Computed values

Task: estimate the a learned potential, harmonic, on a structure that the potential relaxed and DFT didn't result for AlF12Mn2Na5 in P-1.
Answer: frequency of the softest zone-centre optic mode with a machine-learning interatomic potential (negative when imaginary) 41 cm^-1, highest Γ-point phonon frequency without LO-TO splitting (machine-learning potential) 625 cm^-1, minimum phonon frequency over cell-doubling q-points with a machine-learned interatomic potential (negative values denote imaginary frequencies) 48 cm^-1, wavenumber of the largest imaginary mode from a machine-learned force field (written as negative, 0 if absent) 0 cm^-1, phonon ω_max (MLIP) 674 cm^-1 and MLIP-predicted mean phonon wavenumber 262 cm^-1

Task: estimate the a learned potential, harmonic, on a structure that the potential relaxed and DFT didn't result for Ba6Pt2TlBi in Amm2.
Answer: frequency of the softest zone-centre optic mode with a machine-learning interatomic potential (negative when imaginary) 32 cm^-1, highest Γ-point phonon frequency without LO-TO splitting (machine-learning potential) 114 cm^-1, minimum phonon frequency over cell-doubling q-points with a machine-learned interatomic potential (negative values denote imaginary frequencies) 16 cm^-1, wavenumber of the largest imaginary mode from a machine-learned force field (written as negative, 0 if absent) 0 cm^-1, phonon ω_max (MLIP) 116 cm^-1 and MLIP-predicted mean phonon wavenumber 67 cm^-1

Task: estimate the a learned potential, harmonic, on a structure that the potential relaxed and DFT didn't result for CaSO4 in P21/c.
Answer: frequency of the softest zone-centre optic mode with a machine-learning interatomic potential (negative when imaginary) 56 cm^-1, highest Γ-point phonon frequency without LO-TO splitting (machine-learning potential) 1279 cm^-1, minimum phonon frequency over cell-doubling q-points with a machine-learned interatomic potential (negative values denote imaginary frequencies) 40 cm^-1, phonon ω_max (MLIP) 1294 cm^-1, MLIP-predicted mean phonon wavenumber 500 cm^-1 and MLIP ratio of the top to the bottom of the first phonon gap (1 if gapless) 1.28
When CaSO4 (Cmcm) is measured, the highest zone-centre phonon is 1160 cm⁻¹ (Raman).

Task: estimate the a learned potential, harmonic, on a structure that the potential relaxed and DFT didn't result for spinel cadmium gallium oxide.
Answer: frequency of the softest zone-centre optic mode with a machine-learning interatomic potential (negative when imaginary) 138 cm^-1, highest Γ-point phonon frequency without LO-TO splitting (machine-learning potential) 745 cm^-1, minimum phonon frequency over cell-doubling q-points with a machine-learned interatomic potential (negative values denote imaginary frequencies) 71 cm^-1, wavenumber of the largest imaginary mode from a machine-learned force field (written as negative, 0 if absent) 0 cm^-1, phonon ω_max (MLIP) 745 cm^-1 and MLIP-predicted mean phonon wavenumber 362 cm^-1

Task: estimate the a learned potential, harmonic, on a structure that the potential relaxed and DFT didn't result for La2MgO4 in Cmce.
Answer: frequency of the softest zone-centre optic mode with a machine-learning interatomic potential (negative when imaginary) 77 cm^-1, highest Γ-point phonon frequency without LO-TO splitting (machine-learning potential) 703 cm^-1, minimum phonon frequency over cell-doubling q-points with a machine-learned interatomic potential (negative values denote imaginary frequencies) -58 cm^-1, wavenumber of the largest imaginary mode from a machine-learned force field (written as negative, 0 if absent) -58 cm^-1 and phonon ω_max (MLIP) 728 cm^-1

Task: estimate the a learned potential, harmonic, on a structure that the potential relaxed and DFT didn't result for Na2BeF4 in Fddd (element: Na).
Answer: frequency of the softest zone-centre optic mode with a machine-learning interatomic potential (negative when imaginary) 86 cm^-1, highest Γ-point phonon frequency without LO-TO splitting (machine-learning potential) 870 cm^-1, minimum phonon frequency over cell-doubling q-points with a machine-learned interatomic potential (negative values denote imaginary frequencies) 52 cm^-1, wavenumber of the largest imaginary mode from a machine-learned force field (written as negative, 0 if absent) 0 cm^-1, phonon ω_max (MLIP) 937 cm^-1 and MLIP-predicted mean phonon wavenumber 332 cm^-1

Q: What does a learned potential, harmonic, on a structure that the potential relaxed and DFT didn't give for silicon(IV) oxide in C2/c?
A: The frequency of the softest zone-centre optic mode with a machine-learning interatomic potential (negative when imaginary) is 85 cm^-1, the highest Γ-point phonon frequency without LO-TO splitting (machine-learning potential) is 1261 cm^-1, the minimum phonon frequency over cell-doubling q-points with a machine-learned interatomic potential (negative values denote imaginary frequencies) is 57 cm^-1, the wavenumber of the largest imaginary mode from a machine-learned force field (written as negative, 0 if absent) is 0 cm^-1, the phonon ω_max (MLIP) is 1292 cm^-1 and the MLIP-predicted mean phonon wavenumber is 575 cm^-1.
When SiO2 (P42/mnm) is measured, the highest zone-centre phonon is 966.2 cm⁻¹ (Raman).

Task: estimate the a learned potential, harmonic, on a structure that the potential relaxed and DFT didn't result for La4O14TiZr3 in R-3m.
Answer: frequency of the softest zone-centre optic mode with a machine-learning interatomic potential (negative when imaginary) -19 cm^-1, highest Γ-point phonon frequency without LO-TO splitting (machine-learning potential) 748 cm^-1, minimum phonon frequency over cell-doubling q-points with a machine-learned interatomic potential (negative values denote imaginary frequencies) -13 cm^-1, wavenumber of the largest imaginary mode from a machine-learned force field (written as negative, 0 if absent) -19 cm^-1 and phonon ω_max (MLIP) 763 cm^-1

Task: estimate the a learned potential, harmonic, on a structure that the potential relaxed and DFT didn't result for CuMgO4Ti in Imma.
Answer: frequency of the softest zone-centre optic mode with a machine-learning interatomic potential (negative when imaginary) -98 cm^-1, highest Γ-point phonon frequency without LO-TO splitting (machine-learning potential) 709 cm^-1, minimum phonon frequency over cell-doubling q-points with a machine-learned interatomic potential (negative values denote imaginary frequencies) -93 cm^-1, wavenumber of the largest imaginary mode from a machine-learned force field (written as negative, 0 if absent) -98 cm^-1 and phonon ω_max (MLIP) 737 cm^-1

Task: estimate the a learned potential, harmonic, on a structure that the potential relaxed and DFT didn't result for Al3C3La in P63/mmc.
Answer: frequency of the softest zone-centre optic mode with a machine-learning interatomic potential (negative when imaginary) -139 cm^-1, highest Γ-point phonon frequency without LO-TO splitting (machine-learning potential) 818 cm^-1, minimum phonon frequency over cell-doubling q-points with a machine-learned interatomic potential (negative values denote imaginary frequencies) -137 cm^-1, wavenumber of the largest imaginary mode from a machine-learned force field (written as negative, 0 if absent) -139 cm^-1 and phonon ω_max (MLIP) 818 cm^-1

Task: estimate the a learned potential, harmonic, on a structure that the potential relaxed and DFT didn't result for CoGa8Ni in Pm-3m.
Answer: frequency of the softest zone-centre optic mode with a machine-learning interatomic potential (negative when imaginary) -15 cm^-1, highest Γ-point phonon frequency without LO-TO splitting (machine-learning potential) 298 cm^-1, minimum phonon frequency over cell-doubling q-points with a machine-learned interatomic potential (negative values denote imaginary frequencies) -44 cm^-1, wavenumber of the largest imaginary mode from a machine-learned force field (written as negative, 0 if absent) -44 cm^-1 and phonon ω_max (MLIP) 298 cm^-1

Task: estimate the a learned potential, harmonic, on a structure that the potential relaxed and DFT didn't result for Sc3Pt8Al19 in P63/mmc (element: Sc).
Answer: frequency of the softest zone-centre optic mode with a machine-learning interatomic potential (negative when imaginary) 56 cm^-1, highest Γ-point phonon frequency without LO-TO splitting (machine-learning potential) 409 cm^-1, minimum phonon frequency over cell-doubling q-points with a machine-learned interatomic potential (negative values denote imaginary frequencies) 30 cm^-1, wavenumber of the largest imaginary mode from a machine-learned force field (written as negative, 0 if absent) 0 cm^-1, phonon ω_max (MLIP) 411 cm^-1 and MLIP-predicted mean phonon wavenumber 227 cm^-1

Task: estimate the a learned potential, harmonic, on a structure that the potential relaxed and DFT didn't result for OsPTe in P21/c (element: Te).
Answer: frequency of the softest zone-centre optic mode with a machine-learning interatomic potential (negative when imaginary) 112 cm^-1, highest Γ-point phonon frequency without LO-TO splitting (machine-learning potential) 484 cm^-1, minimum phonon frequency over cell-doubling q-points with a machine-learned interatomic potential (negative values denote imaginary frequencies) 67 cm^-1, wavenumber of the largest imaginary mode from a machine-learned force field (written as negative, 0 if absent) 0 cm^-1, phonon ω_max (MLIP) 485 cm^-1 and MLIP-predicted mean phonon wavenumber 236 cm^-1

Task: estimate the a learned potential, harmonic, on a structure that the potential relaxed and DFT didn't result for F6SnTi in P1.
Answer: frequency of the softest zone-centre optic mode with a machine-learning interatomic potential (negative when imaginary) 43 cm^-1, highest Γ-point phonon frequency without LO-TO splitting (machine-learning potential) 711 cm^-1, minimum phonon frequency over cell-doubling q-points with a machine-learned interatomic potential (negative values denote imaginary frequencies) 28 cm^-1, phonon ω_max (MLIP) 755 cm^-1, MLIP-predicted mean phonon wavenumber 276 cm^-1 and MLIP ratio of the top to the bottom of the first phonon gap (1 if gapless) 1.08

Q: What does a learned potential, harmonic, on a structure that the potential relaxed and DFT didn't give for Al8Bi3La5O24 in R3?
A: The frequency of the softest zone-centre optic mode with a machine-learning interatomic potential (negative when imaginary) is 39 cm^-1, the highest Γ-point phonon frequency without LO-TO splitting (machine-learning potential) is 777 cm^-1, the minimum phonon frequency over cell-doubling q-points with a machine-learned interatomic potential (negative values denote imaginary frequencies) is 45 cm^-1, the wavenumber of the largest imaginary mode from a machine-learned force field (written as negative, 0 if absent) is 0 cm^-1, the phonon ω_max (MLIP) is 779 cm^-1 and the MLIP-predicted mean phonon wavenumber is 377 cm^-1.

Q: What does a learned potential, harmonic, on a structure that the potential relaxed and DFT didn't give for Ge2N4Sn in R-3m?
A: The frequency of the softest zone-centre optic mode with a machine-learning interatomic potential (negative when imaginary) is 99 cm^-1, the highest Γ-point phonon frequency without LO-TO splitting (machine-learning potential) is 902 cm^-1, the minimum phonon frequency over cell-doubling q-points with a machine-learned interatomic potential (negative values denote imaginary frequencies) is 40 cm^-1, the wavenumber of the largest imaginary mode from a machine-learned force field (written as negative, 0 if absent) is 0 cm^-1, the phonon ω_max (MLIP) is 904 cm^-1 and the MLIP-predicted mean phonon wavenumber is 451 cm^-1.

Q: What does a learned potential, harmonic, on a structure that the potential relaxed and DFT didn't give for Ca2Ti3O8 in C2/m?
A: The frequency of the softest zone-centre optic mode with a machine-learning interatomic potential (negative when imaginary) is 95 cm^-1, the highest Γ-point phonon frequency without LO-TO splitting (machine-learning potential) is 709 cm^-1, the minimum phonon frequency over cell-doubling q-points with a machine-learned interatomic potential (negative values denote imaginary frequencies) is 57 cm^-1, the wavenumber of the largest imaginary mode from a machine-learned force field (written as negative, 0 if absent) is 0 cm^-1, the phonon ω_max (MLIP) is 828 cm^-1 and the MLIP-predicted mean phonon wavenumber is 382 cm^-1.

Q: What does a learned potential, harmonic, on a structure that the potential relaxed and DFT didn't give for F2In in Fm-3m?
A: The frequency of the softest zone-centre optic mode with a machine-learning interatomic potential (negative when imaginary) is 108 cm^-1, the highest Γ-point phonon frequency without LO-TO splitting (machine-learning potential) is 240 cm^-1, the minimum phonon frequency over cell-doubling q-points with a machine-learned interatomic potential (negative values denote imaginary frequencies) is -341 cm^-1, the wavenumber of the largest imaginary mode from a machine-learned force field (written as negative, 0 if absent) is -341 cm^-1 and the phonon ω_max (MLIP) is 240 cm^-1.

Q: What does a learned potential, harmonic, on a structure that the potential relaxed and DFT didn't give for Ag2F7NO in P1 (element: O)?
A: The frequency of the softest zone-centre optic mode with a machine-learning interatomic potential (negative when imaginary) is 56 cm^-1, the highest Γ-point phonon frequency without LO-TO splitting (machine-learning potential) is 2356 cm^-1, the minimum phonon frequency over cell-doubling q-points with a machine-learned interatomic potential (negative values denote imaginary frequencies) is 25 cm^-1, the wavenumber of the largest imaginary mode from a machine-learned force field (written as negative, 0 if absent) is 0 cm^-1, the phonon ω_max (MLIP) is 2358 cm^-1 and the MLIP-predicted mean phonon wavenumber is 327 cm^-1.

Q: What does a learned potential, harmonic, on a structure that the potential relaxed and DFT didn't give for CoGaV6 in Pm-3?
A: The frequency of the softest zone-centre optic mode with a machine-learning interatomic potential (negative when imaginary) is 161 cm^-1, the highest Γ-point phonon frequency without LO-TO splitting (machine-learning potential) is 328 cm^-1, the minimum phonon frequency over cell-doubling q-points with a machine-learned interatomic potential (negative values denote imaginary frequencies) is 98 cm^-1, the wavenumber of the largest imaginary mode from a machine-learned force field (written as negative, 0 if absent) is 0 cm^-1, the phonon ω_max (MLIP) is 328 cm^-1 and the MLIP-predicted mean phonon wavenumber is 210 cm^-1.

Task: estimate the a learned potential, harmonic, on a structure that the potential relaxed and DFT didn't result for BF4NO3S in P1.
Answer: frequency of the softest zone-centre optic mode with a machine-learning interatomic potential (negative when imaginary) 49 cm^-1, highest Γ-point phonon frequency without LO-TO splitting (machine-learning potential) 2402 cm^-1, minimum phonon frequency over cell-doubling q-points with a machine-learned interatomic potential (negative values denote imaginary frequencies) 14 cm^-1, wavenumber of the largest imaginary mode from a machine-learned force field (written as negative, 0 if absent) 0 cm^-1, phonon ω_max (MLIP) 2404 cm^-1 and MLIP-predicted mean phonon wavenumber 461 cm^-1

Task: estimate the a learned potential, harmonic, on a structure that the potential relaxed and DFT didn't result for CuNa2O4Ti in C2/m.
Answer: frequency of the softest zone-centre optic mode with a machine-learning interatomic potential (negative when imaginary) -137 cm^-1, highest Γ-point phonon frequency without LO-TO splitting (machine-learning potential) 643 cm^-1, minimum phonon frequency over cell-doubling q-points with a machine-learned interatomic potential (negative values denote imaginary frequencies) -133 cm^-1, wavenumber of the largest imaginary mode from a machine-learned force field (written as negative, 0 if absent) -137 cm^-1 and phonon ω_max (MLIP) 717 cm^-1

Task: estimate the a learned potential, harmonic, on a structure that the potential relaxed and DFT didn't result for NiRe3Si4 in R3.
Answer: frequency of the softest zone-centre optic mode with a machine-learning interatomic potential (negative when imaginary) 120 cm^-1, highest Γ-point phonon frequency without LO-TO splitting (machine-learning potential) 461 cm^-1, minimum phonon frequency over cell-doubling q-points with a machine-learned interatomic potential (negative values denote imaginary frequencies) 86 cm^-1, wavenumber of the largest imaginary mode from a machine-learned force field (written as negative, 0 if absent) 0 cm^-1, phonon ω_max (MLIP) 476 cm^-1 and MLIP-predicted mean phonon wavenumber 246 cm^-1

Q: What does a learned potential, harmonic, on a structure that the potential relaxed and DFT didn't give for GeRu3Sc2Ta2 in Pn-3m (element: Ge)?
A: The frequency of the softest zone-centre optic mode with a machine-learning interatomic potential (negative when imaginary) is -30 cm^-1, the highest Γ-point phonon frequency without LO-TO splitting (machine-learning potential) is 308 cm^-1, the minimum phonon frequency over cell-doubling q-points with a machine-learned interatomic potential (negative values denote imaginary frequencies) is 63 cm^-1, the wavenumber of the largest imaginary mode from a machine-learned force field (written as negative, 0 if absent) is -30 cm^-1 and the phonon ω_max (MLIP) is 309 cm^-1.

Task: estimate the a learned potential, harmonic, on a structure that the potential relaxed and DFT didn't result for Ba3SiO in P63/mmc.
Answer: frequency of the softest zone-centre optic mode with a machine-learning interatomic potential (negative when imaginary) -53 cm^-1, highest Γ-point phonon frequency without LO-TO splitting (machine-learning potential) 384 cm^-1, minimum phonon frequency over cell-doubling q-points with a machine-learned interatomic potential (negative values denote imaginary frequencies) -28 cm^-1, wavenumber of the largest imaginary mode from a machine-learned force field (written as negative, 0 if absent) -53 cm^-1 and phonon ω_max (MLIP) 384 cm^-1

Q: What does a learned potential, harmonic, on a structure that the potential relaxed and DFT didn't give for lanthanum monotelluride in Fm-3m (element: La, at: L)?
A: The frequency of the softest zone-centre optic mode with a machine-learning interatomic potential (negative when imaginary) is 159 cm^-1, the highest Γ-point phonon frequency without LO-TO splitting (machine-learning potential) is 159 cm^-1, the minimum phonon frequency over cell-doubling q-points with a machine-learned interatomic potential (negative values denote imaginary frequencies) is 28 cm^-1, the wavenumber of the largest imaginary mode from a machine-learned force field (written as negative, 0 if absent) is 0 cm^-1, the phonon ω_max (MLIP) is 159 cm^-1 and the MLIP-predicted mean phonon wavenumber is 102 cm^-1.

Q: What does a learned potential, harmonic, on a structure that the potential relaxed and DFT didn't give for BaInO in P21/m?
A: The frequency of the softest zone-centre optic mode with a machine-learning interatomic potential (negative when imaginary) is -19 cm^-1, the highest Γ-point phonon frequency without LO-TO splitting (machine-learning potential) is 404 cm^-1, the minimum phonon frequency over cell-doubling q-points with a machine-learned interatomic potential (negative values denote imaginary frequencies) is -25 cm^-1, the wavenumber of the largest imaginary mode from a machine-learned force field (written as negative, 0 if absent) is -25 cm^-1 and the phonon ω_max (MLIP) is 415 cm^-1.

Q: What does a learned potential, harmonic, on a structure that the potential relaxed and DFT didn't give for B4C4Ta7 in Immm?
A: The frequency of the softest zone-centre optic mode with a machine-learning interatomic potential (negative when imaginary) is 70 cm^-1, the highest Γ-point phonon frequency without LO-TO splitting (machine-learning potential) is 746 cm^-1, the minimum phonon frequency over cell-doubling q-points with a machine-learned interatomic potential (negative values denote imaginary frequencies) is 37 cm^-1, the wavenumber of the largest imaginary mode from a machine-learned force field (written as negative, 0 if absent) is 0 cm^-1, the phonon ω_max (MLIP) is 748 cm^-1 and the MLIP-predicted mean phonon wavenumber is 403 cm^-1.

Q: What does a learned potential, harmonic, on a structure that the potential relaxed and DFT didn't give for metallic silver in Cmcm?
A: The frequency of the softest zone-centre optic mode with a machine-learning interatomic potential (negative when imaginary) is 20 cm^-1, the highest Γ-point phonon frequency without LO-TO splitting (machine-learning potential) is 196 cm^-1, the minimum phonon frequency over cell-doubling q-points with a machine-learned interatomic potential (negative values denote imaginary frequencies) is 14 cm^-1, the wavenumber of the largest imaginary mode from a machine-learned force field (written as negative, 0 if absent) is 0 cm^-1, the phonon ω_max (MLIP) is 196 cm^-1 and the MLIP-predicted mean phonon wavenumber is 113 cm^-1.

Task: estimate the a learned potential, harmonic, on a structure that the potential relaxed and DFT didn't result for Tl3Ba5In2O5 in P4/mmm.
Answer: frequency of the softest zone-centre optic mode with a machine-learning interatomic potential (negative when imaginary) 24 cm^-1, highest Γ-point phonon frequency without LO-TO splitting (machine-learning potential) 374 cm^-1, minimum phonon frequency over cell-doubling q-points with a machine-learned interatomic potential (negative values denote imaginary frequencies) -10 cm^-1, wavenumber of the largest imaginary mode from a machine-learned force field (written as negative, 0 if absent) -10 cm^-1 and phonon ω_max (MLIP) 414 cm^-1

Task: estimate the a learned potential, harmonic, on a structure that the potential relaxed and DFT didn't result for KNaO12V2W2 in Pc.
Answer: frequency of the softest zone-centre optic mode with a machine-learning interatomic potential (negative when imaginary) 46 cm^-1, highest Γ-point phonon frequency without LO-TO splitting (machine-learning potential) 1001 cm^-1, minimum phonon frequency over cell-doubling q-points with a machine-learned interatomic potential (negative values denote imaginary frequencies) -16 cm^-1, wavenumber of the largest imaginary mode from a machine-learned force field (written as negative, 0 if absent) -16 cm^-1 and phonon ω_max (MLIP) 1017 cm^-1

Q: What does a learned potential, harmonic, on a structure that the potential relaxed and DFT didn't give for Be2C3Ti2 in R-3m?
A: The frequency of the softest zone-centre optic mode with a machine-learning interatomic potential (negative when imaginary) is 142 cm^-1, the highest Γ-point phonon frequency without LO-TO splitting (machine-learning potential) is 816 cm^-1, the minimum phonon frequency over cell-doubling q-points with a machine-learned interatomic potential (negative values denote imaginary frequencies) is 75 cm^-1, the wavenumber of the largest imaginary mode from a machine-learned force field (written as negative, 0 if absent) is 0 cm^-1, the phonon ω_max (MLIP) is 896 cm^-1 and the MLIP-predicted mean phonon wavenumber is 526 cm^-1.